Simulation summary

According to SOGGA, orthorhombic IrGe (Pnma, #62) (at 12 GPa) has a volume of 14 Å³ per atom. When IrGe (Pnma) at ambient pressure is measured, the volume is 15.37 Å³/atom (diffraction).